First-principles data

We ran PBEsol on NaSi3BO8 [P-1] and found that its cell volume per atom is 11.5 Å^3/atom. Experimentally, it has a volume of 11.33 Å³/atom (diffraction).
We ran golden rule with model ε(q) on k·p from HSE with spin-orbit coupling, exact exchange interpolated by composition on GaIn3As3P at −1% strain and found that its log10 of the direct Auger recombination coefficient for holes is -28.26 cm⁶/s.
When PbGeO3 [R-3] is calculated with HSE06, the calculated band gap is 3.96 eV. Measurements on PbGeO3 (phase not stated) find an optical gap of 3.94 eV (powder, nanostructure, flower-like microstructures of nanorods 100-300 nm wide, optical absorption edge).
When the (10$\bar{1}$7) rhombohedral Cd$_2$SbCl$_7$ surface [R$\bar{3}$m, No. 166] is calculated with r2SCAN+rVV10, the surface energy γ is 0.10 J m⁻².
We ran r2SCAN+rVV10 on the (11-20) surface of NbAs [P-6m2] and found that its surface energy γ is 2.34 J m⁻².
When monoclinic Pb$_2$IBr$_5$ [Pc, No. 7] is calculated with HSE06, the calculated min. direct gap is 2.78 eV.
We ran PET-MAD corrected by r2SCAN+rVV10, by classical dynamics on Ba3Ag4S5 [R-3m] (remark: an upper limit) and found that its log Ag tracer diffusivity (or upper bound) in the defect-free crystal at 600 K is -6.37 log₁₀ of cm²/s and its log₁₀ Ag-ion conductivity (or upper bound) of the defect-free crystal at 600 K from MD with a DFT-corrected potential is -1.43 S/cm.
We ran r²SCAN on tetragonal NbCs$_3$F$_8$ [I$\bar{4}$2m, No. 121] and found that its ΔE$_f$ is -3.29 eV/atom.
When Si grown at 720 °C and doped with Ga to 10^17.5 cm⁻³ is calculated with HSE (25% exact exchange in Si, 33% in Ge), the acceptor transition level relative to the VBM is 0.0513 eV.
We ran PBEsol on SiO2: α-quartz with 2 O added, structure 046150 and found that its E − E$_{start}$ is -2.28 eV.
We ran r²SCAN on monoclinic CdKPO$_4$ [Cc, No. 9] and found that its cell volume per atom is 16.0 Å^3/atom.
When Rb2PtH6 [P-3m1] is calculated with r²SCAN, the crystallographic density D$_x$ is 4.30 g/cm3, the energy relative to competing phases is 46 meV/atom and the cohesive energy E$_c$ is 2.78 eV/atom.